Simulation summary

C49-TiSi<sub>2</sub>, +1% biaxial strain in the (100) plane by r²SCAN (remark: without LO-TO splitting) => highest Γ-point phonon frequency 466 1/cm
In4GaSb3Te3 (Pmm2) by r²SCAN => theoretical density 5.489 g cm⁻³, average distance from each atom to its closest neighbor 2.743 angstrom, a 4.491 angstrom, b-axis lattice constant 13.46 angstrom, unit cell dimension c 6.390 angstrom, mean nearest-neighbour (NN) distance of gallium for a coordination number of 4 2.671 angstrom
MgZnO2 (P63mc) by DSH => theoretical minimum direct band gap 4.842 eV; vs observed: MgZnO2 (alloy, P63mc): band gap 4.5 eV (film)
W3V (Cmcm) by r²SCAN => electrical resistivity at 300 K 5.0 μΩ·cm
SiGe (P-4m2), +1% uniaxial strain along [100] by rSCAN => theoretical minimum direct band gap 0.619 eV
Nb<sub>3</sub>W<sub>2</sub> (R-3m) by GGA-PBEsol => lowest zone-center optical phonon frequency (negative if imaginary) 145.1 1/cm
VRh (Pm-3m) by rSCAN => mean atomic volume 13.9 A^3/atom; vs observed: VRh (P4/mmm): volume 13.58 Å³/atom (diffraction)
MgHfPtPd (F-43m) by SevenNet-l3i5 (machine-learned potential) (remark: without LO-TO splitting) => highest Γ-point phonon frequency 243 1/cm